KMnCl3 (P4/mbm), (100) surface, 6.9 Å film; BLYP (remark: not the ground state); E_vac − E_CBM 3.36 eV
Pt3Pd4Au intermetallic (C2/m, no. 12), neutral Pd vacancy (next to 3 Au, 4 Pd and 5 Pt), supercell of 32 atoms; HISS; DOS near EF (about ±0.4 eV) 0.897 states/eV per atom
Cd5ZnTe6 (I222), Se substituting for Te (next to 3 Cd and 1 Zn), 1 in 12; HSE06 (remark: doubtful: it includes the strain energy of another functional's geometry); substitution energy E_sub -0.26 eV
iridium nickel silicide (IrNiSi4) (R-3m, no. 166), Ge atom occupying a Si lattice site (4-fold site), substituted fraction x = 1/16; r2SCAN+SOC; substitution energy E_sub 0.68 eV
hafnium tin oxide (Hf3SnO8) (C2/m, no. 12), neutral Hf vacancy (site 1 of 2), 36-atom cell, chemical potentials of the pure elements; PBEsol; defect formation energy 17.68 eV
BaYAgTe3 (Cmcm), Sr substituting for Ba, 1 in 6; DD-r2SCANH; calculated largest Eg near the Fermi energy 1.786 eV; calculated gap between the highest occupied and lowest unoccupied levels 1.786 eV
Cu3Au-type Mg3In; r²SCAN; cell volume per atom 22.1 Å³ per atom
Pd5Cu4 (I4/mmm), (110) surface, 17.0 Å film; PBEsol; workfunction 5.10 eV
MnC2N2S2 (P-1, no. 2), neutral S vacancy, supercell of 28 atoms; LDA; total spin magnetic moment of the cell 0.000 Bohr magnetons; largest local spin magnetic moment μ_spin 4.407 Bohr magnetons
AgBi2Se3Cl (P21/m, no. 11); r²SCAN; a 8.125 Å; length of lattice vector b 4.136 Å; cell length c 11.18 Å [measured: a = 7.974, b = 4.107, c = 11.135 Å (X-ray diffraction, on the paper's own axes)]
cadmium metagermanate(001) surface (C2/c, no. 15), 7.9-Å-thick slab; N12-SX; calculated energy gap 2.69 eV
TaPtCuZn intermetallic (F-43m, no. 216); LDA; DOS near EF (about ±0.4 eV) 0.400 states/eV per atom
Ba2SrAg intermetallic (R3m, no. 160); PET-MAD-S 1.6 (machine-learned potential); enthalpy of formation -0.06 eV atom⁻¹
Ga2Al3N5 (Imm2); WC; conduction-band effective mass 0.26 mₑ
CrFeCo2 (C2/m); MEAM (force field); transverse sound velocity vt of the polycrystalline aggregate 2.761 km/s; Debye temperature ΘD from the average sound velocity 411.6 K
calcium fluoride(311) surface (Fm-3m, no. 225), 6.5-Å-thick slab; HSEsol; E_vac − E_VBM 9.65 eV [measured: CaF2 (Fm-3m): ionisation energy 11.96 eV (printed as work function, Fermi energy plus half the gap)]